Simulation summary

zinc blende cadmium selenide [#216]
functional: MS2
theoretical least direct gap: 0.89 eV
lab value: band gap = 1.7 eV (sphalerite, 300 K, direct)

bismuthinite (bismuth sulfide)
functional: revPBE
remark: it relaxed far from the starting structure
static dielectric constant: 35.0
lab value: static permittivity = 100 (single crystal)

cubic BaTiO3 [Pm-3m]
functional: HSE06+D3
theoretical band gap: 3.33 eV
lab value: band gap = 3.41 eV (thermal gap from high-temperature equilibrium conductivity (above 600 C), conductivity minimum vs PO2)

spinel ZnFe2O4 [Fd-3m]
functional: r2SCAN+U
elastic constant C33: 255 GPa
elastic constant C44: 94.9 GPa
elastic constant C66: 94.9 GPa
lab value: C44 = 75.9 GPa (single crystal, 0 K, ultrasound velocity)

empressite (AgTe)
functional: DFT-PBE
theoretical band gap: 0.35 eV
lab value: band gap = 0.73 eV (orthorhombic)

LuNi2B2C [I4/mmm]
functional: HSE06+D3
Debye temperature: 466 K
lab value: Debye temperature = 360 K (calorimetric, specific heat)

Li2Pt3B [P4332]
functional: BEEF-vdW
volume: 13.5 Å³/atom
lab value: volume = 12.84 Å³/atom (diffraction)

ZrW2O8 [P213]
functional: revPBE
bulk modulus: 80 GPa
lab value: bulk modulus = 104.3 GPa (0 K, resonant ultrasound)